compound	space group	theory	result	measured
diamond-cubic Ge	Fd-3m	RPBE	atomic volume 25 Å³/atom	volume 22.64 Å³/atom (298 K, diffraction)
thiospinel Cr2ZnS4	-	GGA-PBE	maximum site-projected spin moment 2.724 μB	-